We ran PBEsol+DMFT on TaWCo6 (Pmm2) and found that its calculated band-gap energy is 0.00 eV.
We ran HSEsol on PbSnBeSe3 (I4mm) (remark: doubtful: the gap is so narrow that the bands may be crossed or inverted) and found that its calculated Eg^dir is 0.807 eV.
When CaPt3Si2 (P6/mmm) (lattice parameters set to CaNi3Si2 values) is calculated with SevenNet-l3i5 (machine-learned potential), the Hill-averaged shear modulus GH is 108.6 GPa, the E_VRH is 294.9 GPa, the c11 is 516.4 GPa, the c12 is 279.8 GPa, the c13 is 259.4 GPa and the c33 is 474.5 GPa.
Experimentally, GaSe (phase not stated) has a hole mass of 0.5 m_e (density-of-states, approximate value, p-type, Hall constant). When 3R-GaSe (+0.5% uniaxial strain parallel to [11-20]) is calculated with rev-vdW-DF2, the direction-averaged hole mass mh (harmonic mean) is 0.180 m0, the E(ε) − E(0) is 0.127 meV atom⁻¹ and the uniaxial tensile stress (negative in compression) is 0.404 GPa.
When RuCl2F6 (R-3) is calculated with r2SCAN+D3(BJ) (remark: doubtful), the cell volume per atom is 16.0 A^3/atom.
When Ge4S2SeTe (R3m) (R3m atomic arrangement with 30% mixed pairs) is calculated with r2SCAN, the total energy with respect to the R3m configuration with 20% unlike-atom pairs is -0.374 meV atom⁻¹.
When thortveitite (Sc2Si2O7) (C2/m) (under 10 GPa pressure) is calculated with PBEsol, the direction-averaged hole mass mh (harmonic mean) is 2.506 m0.
When CdHgSTe (P3m1) (+1.5% (11-20) biaxial strain, out-of-plane dimension fixed) is calculated with PBEsol, the lowest ω_opt(Γ) (< 0 if imaginary) is 28.20 cm⁻¹.
Measurements on C12H4I4O2S4 (P-1) at ambient pressure find a volume of 17.76 Å³/atom (300 K, diffraction). When C12H4I4O2S4 (P-1) (at 4.5 GPa) is calculated with HSE06+D3(BJ), the cell volume per atom is 13.8 A^3/atom.
When TaTiRu2 (P4/mmm) is calculated with TM, the density of electronic states g(E) within roughly 0.2 eV on either side of the Fermi level is 0.960 states/eV per atom and the Fermi velocity averaged over the Fermi surface is 3.225 10⁵ m/s.
When Rh3Ni7 (C2/m) is calculated with mBEEF (remark: doubtful: it includes the strain energy of another functional's geometry), the ΔEf is 0.02 eV per atom.
We ran MS2 on GaSbO4 (Pnc2) and found that its cell volume per atom is 10.7 A^3/atom.
When Ni2CuAl3 (P3m1) (lattice parameters set to Ni2AgAl3 values) is calculated with WC, the density of electronic states g(E) within roughly 0.2 eV on either side of the Fermi level is 0.481 states/eV per atom.
When unstrained SnSe (orthorhombic distorted rock salt, Pnma) is measured, the refractive index is 3.9 (300 K). We ran HSE06 on α-SnSe (Pnma) ([100], [010] shear strain component = +2.4%) and found that its onset energy of strong light absorption (abs. coeff. 10/μm) is 1.774 eV, its R at 589 nm is 46.21 %, its 589 nm refractive index is 4.988, its extinction coefficient k at 589 nm is 1.112, its 193 nm refractive index is 1.222 and its extinction coefficient k at 193 nm is 2.473.
When Mn5CoNi (R3m) (-2% (0001) biaxial strain) is calculated with r2SCAN+rVV10, the density of electronic states g(E) within roughly 0.2 eV on either side of the Fermi level is 1.305 states/eV per atom, the E(ε) − E(0) is 18.04 meV atom⁻¹ and the direction-averaged in-plane stress σip (positive for tension) is -14.88 GPa.
We ran PET-OMat-S (machine-learned potential) on Sr3Zr2Se7 (I4/mmm) and found that its lowest ω_opt(Γ) (< 0 if imaginary) is -55.67 cm⁻¹.
We ran PBEsol on InAl3NSb3 (R3m) and found that its density of electronic states g(E) within roughly 0.2 eV on either side of the Fermi level is 0.129 states/eV per atom.
We ran LDA on Te (Pm-3m) and found that its density of electronic states g(E) within roughly 0.2 eV on either side of the Fermi level is 0.577 states/eV per atom and its Fermi velocity averaged over the Fermi surface is 15.46 10⁵ m/s.
When C6F8O4 (P-1) (+3% strain along the [100] axis, no transverse cell relaxation) is calculated with LDA, the calculated band-gap energy is 3.09 eV.
When ReMo2Se4Te2 (P3m1) is calculated with TASK, the total magnetic moment per atom is 0.10 μB/atom.
We ran r2SCAN on La2TaNbO8 (Pnc2) (under 12 GPa pressure) (remark: doubtful) and found that its direction-averaged hole mass mh (harmonic mean) is 2.450 m0.
When unstrained BiO2 (monoclinic, C2/c) is measured, the optical gap is 2.0 eV (powder, UV-Vis diffuse reflectance). When BiO2 (C2/c) (+3% biaxial strain in the (001) plane) is calculated with GW (G0W0 from r2SCAN), the calculated Eg^dir is 2.122 eV.
When CuNb2Sb3 (P-4m2) is calculated with optB88-vdW, the cell volume per atom is 20.6 A^3/atom.
When CsRhS2 (R3m) is calculated with BEEF-vdW, the c33 is 98.07 GPa, the c44 is 26.69 GPa, the Hill-averaged Poisson ratio is 0.264, the aggregate compressional wave velocity VP is 4.382 km s⁻¹, the polycrystalline shear wave velocity is 2.480 km s⁻¹ and the elastic Debye temperature θD is 287.5 K.